{"compound": "lithium osmium molybdenum oxide LiOsMoO6", "space_group": "P1", "method": "r2SCAN", "maximum local moment m_max [Bohr magnetons]": 0.89, "μ_0M_s [T]": 0.00, "energetic preference for ferromagnetism over the lowest-lying alternative ordering [meV per magnetic atom]": -105}
{"compound": "K2Fe4UO10", "space_group": "R3", "method": "r²SCAN+U", "maximum local moment m_max [Bohr magnetons]": 4.00, "μ_0M_s [T]": 0.00, "energetic preference for ferromagnetism over the lowest-lying alternative ordering [meV per magnetic atom]": -158}
{"compound": "Sr2NiRhO6", "space_group": "C2/m", "method": "r²SCAN+U", "maximum local moment m_max [Bohr magnetons]": 0.51, "μ_0M_s [T]": 0.09, "energetic preference for ferromagnetism over the lowest-lying alternative ordering [meV per magnetic atom]": 5}
{"compound": "WFe3Co2Al4", "space_group": "R-3m", "method": "r2SCAN", "maximum local moment m_max [Bohr magnetons]": 0.49, "μ_0M_s [T]": 0.00}
{"compound": "barium manganese oxide Ba3MnO4", "space_group": "P-1", "method": "r²SCAN+U", "maximum local moment m_max [Bohr magnetons]": 3.83, "μ_0M_s [T]": 0.00, "energetic preference for ferromagnetism over the lowest-lying alternative ordering [meV per magnetic atom]": -102}
{"compound": "MnPd3Be intermetallic", "space_group": "Pm-3m", "method": "r2SCAN", "maximum local moment m_max [Bohr magnetons]": 4.54, "μ_0M_s [T]": 0.00, "unsigned degree of spin polarisation at E_F [%]": 0.0, "energetic preference for ferromagnetism over the lowest-lying alternative ordering [meV per magnetic atom]": -14}
{"compound": "mercury iron oxide HgFeO2", "space_group": "P2_1/c", "method": "r²SCAN+U", "maximum local moment m_max [Bohr magnetons]": 3.94, "μ_0M_s [T]": 0.00, "energetic preference for ferromagnetism over the lowest-lying alternative ordering [meV per magnetic atom]": -115}
{"compound": "CrOF2", "space_group": "C2/c", "method": "r²SCAN+rVV10", "maximum local moment m_max [Bohr magnetons]": 1.76, "μ_0M_s [T]": 0.53, "unsigned degree of spin polarisation at E_F [%]": 100, "energetic preference for ferromagnetism over the lowest-lying alternative ordering [meV per magnetic atom]": 1}
{"compound": "manganese copper germanide MnCuGe", "space_group": "F-43m", "method": "r2SCAN", "maximum local moment m_max [Bohr magnetons]": 3.91, "μ_0M_s [T]": 0.95, "unsigned degree of spin polarisation at E_F [%]": 96, "energetic preference for ferromagnetism over the lowest-lying alternative ordering [meV per magnetic atom]": 124.4}
{"compound": "Rb3Lu2CrO6", "space_group": "C2/m", "method": "r2SCAN", "remark": "the magnetic order is undecided", "maximum local moment m_max [Bohr magnetons]": 2.53, "μ_0M_s [T]": 0.19, "energetic preference for ferromagnetism over the lowest-lying alternative ordering [meV per magnetic atom]": 0.0}
{"compound": "titanium vanadium oxide Ti2V7O11", "space_group": "P1", "method": "r²SCAN+U", "maximum local moment m_max [Bohr magnetons]": 2.14, "μ_0M_s [T]": 0.17, "energetic preference for ferromagnetism over the lowest-lying alternative ordering [meV per magnetic atom]": -263}
{"compound": "lithium iron oxide Li4Fe3O8", "space_group": "P4_132", "method": "r²SCAN+U", "maximum local moment m_max [Bohr magnetons]": 3.33, "μ_0M_s [T]": 0.00, "energetic preference for ferromagnetism over the lowest-lying alternative ordering [meV per magnetic atom]": -10}
{"compound": "Y3CI3", "space_group": "P-31m", "method": "r2SCAN", "maximum local moment m_max [Bohr magnetons]": 0.09, "μ_0M_s [T]": 0.04, "unsigned degree of spin polarisation at E_F [%]": 6, "energetic preference for ferromagnetism over the lowest-lying alternative ordering [meV per magnetic atom]": 6.6}
{"compound": "CoF4", "space_group": "P1", "method": "r²SCAN+U", "remark": "the magnetic order is undecided", "maximum local moment m_max [Bohr magnetons]": 3.16, "μ_0M_s [T]": 0.05, "energetic preference for ferromagnetism over the lowest-lying alternative ordering [meV per magnetic atom]": 0.0}
{"compound": "inverse Heusler Mn2CoGa", "space_group": "F-43m", "method": "PBE", "maximum local moment m_max [Bohr magnetons]": 2.74, "μ_0M_s [T]": 0.49, "unsigned degree of spin polarisation at E_F [%]": 89, "expt.": "saturation moment per atom = 0.495 μB (polycrystal, 5 K, SQUID)"}
{"compound": "copper scandium tungsten chloride CuScWCl7", "space_group": "P-1", "method": "r²SCAN+rVV10", "maximum local moment m_max [Bohr magnetons]": 0.99, "μ_0M_s [T]": 0.00, "energetic preference for ferromagnetism over the lowest-lying alternative ordering [meV per magnetic atom]": -85}